corundum-type diindium trisulfide, [11-20]–[1-100] shear strain: +3.6%; r²SCAN; electron effective mass m* 0.10 m_e
monoclinic NbO14Sb3Sr4 [Cm], (001) plane strained biaxially by +2%; r²SCAN; atomic volume 14 Å³ per atom
tetragonal CuGe4Se3Te2 [I4mm]; optB88-vdW; atomic volume 25 Å³ per atom
fluorite-type silicon(IV) oxide [Fm-3m]; PBE0 (remark: doubtful: it includes the strain energy of another functional's geometry); ΔE (vs. C2/m phase) 1160 meV per atom
orthorhombic Mg2Pd3Pt9Sc2 [Fmm2]; r²SCAN; electronic density of states near the Fermi level (within about 0.4 eV) 0.745 states/eV per atom; ΔE vs. I4/mmm order -0.220 meV per atom
orthorhombic PbS2Sn [Amm2], ε_biax = +1% in the (001) plane, all other strains zero; MS0; harmonic average of the effective mass of holes over crystal directions 0.213 m_e
WNi5Al4 [P4/mmm], +3% biaxial strain in the (001) plane; v2-sregTM; electronic density of states near the Fermi level (within about 0.2 eV) 0.632 states/eV per atom
rhombohedral As4Ga7N3 [R3m], under 8 GPa pressure; DFT-LDA; electronic density of states near the Fermi level (within about 0.4 eV) 0.075 states/eV per atom
tetragonal Al8NiPt3Ru4 [I4/mmm]; HSE (remark: doubtful: it includes the strain energy of another functional's geometry); ΔHf -1.1 eV atom⁻¹
tetragonal Al2Pt5U [I4/mmm]; DFT-LDA; electronic density of states near the Fermi level (within about 0.2 eV) 1.165 states/eV per atom; electron spin polarization in an energy window around EF 74.41 %; largest atomic spin magnetic moment 1.652 Bohr magnetons
orthorhombic Cu6MnNi5 [Immm]; SevenNet-0 (machine-learned potential); Hill-averaged shear modulus GH 46.26 GPa; Young's modulus (Voigt–Reuss–Hill average) 125.7 GPa; Poisson's ratio νH in the Hill approximation 0.358; polycrystalline longitudinal elastic wave velocity vl 4.892 km/s; transverse elastic wave velocity in the polycrystal 2.300 km/s; Debye temperature ΘD from the average sound velocity 341.0 K
monoclinic Pt3S8Sn [C2/m]; GLLB-SC; harmonic average of the effective mass of holes over crystal directions 1.308 m_e
monoclinic AgBaBiTe3 [P2_1/m]; r²SCAN; atomic volume 35 Å³ per atom
monoclinic Na2O4ScTi [P2/m]; r²SCAN; ΔHf -2.9 eV atom⁻¹
orthorhombic AuInNi [Imma], -0.8% uniaxial deformation along [010]; GGA-PBEsol; atomic volume 18 Å³ per atom
tetragonal Cl5La2Na2Sb [I4/mmm], under 2 GPa pressure; revPBE0; theoretical VBM–CBM gap 0.8 eV
trigonal Hf2S10Sn2Zr [P-3m1]; HSE06+D3(BJ) (remark: doubtful: it includes the strain energy of another functional's geometry); ΔHf -1.3 eV atom⁻¹
rhombohedral AgTi4 [R-3m]; MACE-MPA-0 (machine-learned potential); atomic volume 18 Å³ per atom
Pt7Ni [Fm-3m], spins ferromagnetic; HSE; electronic density of states near the Fermi level (within about 0.4 eV) 0.736 states/eV per atom; electron spin polarization in an energy window around EF -52.03 %; largest atomic spin magnetic moment 1.300 Bohr magnetons
orthorhombic O3RuYb [Pnma]; r²SCAN; cell parameter a 5.715 Å; b-axis lattice constant 7.583 Å; c-axis length 5.193 Å; theoretical density 9.508 g/cm3; average nearest-neighbor distance ⟨dNN⟩ 2.068 Å
tetragonal Al2CoMnPd2Ti2 [P-4m2]; DFT-LDA (remark: doubtful: it includes the strain energy of another functional's geometry); ΔHf -0.6 eV atom⁻¹
orthorhombic CsHgSe3Y [Cmcm], uniaxially strained by +1.5% along [010], zero transverse strain; GW (G₀W₀@HSE06); theoretical VBM–CBM gap 2.8 eV [experiment: unstrained CsHgSe3Y (Cmcm): band gap 2.54 eV (single crystal, (001) face, single-crystal optical absorption)]
tetragonal CLa5Se4 [I4]; r²SCAN; atomic volume 27 Å³ per atom
cubic triiron tetraoxide, [110]–[001] shear strain: +1.5%; r²SCAN; net magnetic moment μ 0.6 Bohr magnetons per atom [experiment: unstrained Fe3O4 (magnetite, Fd-3m): saturation moment per atom 0.586 μB (0 K)]